Computed values

According to PBE, TiTaSi4 (space group F222) has an enthalpy of formation of -0.5 eV atom⁻¹.
At the optB88-vdW level, B1 YS shows a cell volume per atom of 21 Å^3/atom. Experiment gives it a volume of 20.65 Å³/atom (diffraction).